First-principles data

At the MACE-MPA-0 (machine-learned potential) level, tetragonal SrSnO3 in I4/mcm shows a volume of 14 Å³ per atom. When SrSnO3 (Pnma) is measured, the volume is 13.13 Å³/atom (diffraction).

According to AM05, titanium orthosilicate in F-43m, #216 has a lowest optical phonon at the zone centre (negative if imaginary) of -46.08 cm⁻¹.

At the revPBE level, SrCaRu2O6 in P4/mmm (remark: doubtful) shows a net magnetic moment of 0.4 μB per atom.

According to rVV10, CdS6Sn5 in Pm, #6 (under biaxial strain of +0.75% in the (010) plane) has a hole mass (harmonic mean over directions) of 0.449 m_e, an energy relative to the unstrained cell of 0.493 meV/atom and a mean in-plane stress, positive in tension of 0.407 GPa.

According to MACE-MPA-0 (machine-learned potential), Ag in Im-3m has an elastic constant C11 of 76.21 GPa, an elastic constant C12 of 81.25 GPa and an elastic constant C44 of 56.65 GPa.

At the GGA-PBE level, AgInNi in P6_3/mmc, #194 shows a density of states within about 0.2 eV of the Fermi level of 0.533 states/eV per atom.

At the GGA-PBE level, N6Nb4TaZr in P3m1, #156 (at 10 gigapascals) shows a lattice constant a of 3.117 Å, a lattice constant c of 15.20 Å, a density of 9.453 g/cm³, a mean distance to the nearest neighbour of 2.189 Å, a shortest distance from Zr to its first shell of neighbours of 2.242 Å and a longest distance from Zr to its first shell of neighbours of 2.264 Å.

According to PET-OMAD-S (machine-learned potential), CaC2 in I4/mmm has a lowest optical phonon at the zone centre (negative if imaginary) of 222.9 cm⁻¹.

According to GGA-PBE, α-NaS in P-62m (+0.8% biaxial strain in the (0001) plane) has a calculated band gap of 0.9 eV.

At the PBE+U level, Ba2GdHg10Zn in Immm, #71 shows a lattice constant a of 4.898 Å, a lattice constant b of 11.33 Å and a lattice constant c of 14.09 Å.

According to PET-MAD-S 1.6 (machine-learned potential), MgInGa in I-4m2 has a volume of 24 Å³ per atom.

According to GGA-PBEsol, Co3Cu3Sn2 in Amm2, #38 (biaxially strained by -4.5% in the (001) plane, cell otherwise fixed) has a density of states within about 0.2 eV of the Fermi level of 0.806 states/eV per atom, a spin polarisation near the Fermi level of -29.91 %, a largest spin moment on one atom of 0.640 μB, an energy relative to the unstrained cell of 75.07 meV/atom and a mean in-plane stress, positive in tension of -23.18 GPa.

At the AM05 level, CdHgS2 in R-3m, #166 shows a calculated band gap of 0.0 eV.

At the PBE+D3(BJ) level, Br2InNbP2 in P2/m, #10 shows a volume of 24 Å³ per atom.

According to GGA-PBE, rhombohedral germanium telluride has a volume of 28 Å³ per atom. Experiment gives GeTe (Fm-3m) a volume of 27.16 Å³/atom (diffraction).

At the GGA-PBEsol level, hafnium titanate in P-42_1m, #113 (under uniaxial strain of -1% in the [100] direction) shows a calculated smallest direct gap of 2.415 eV.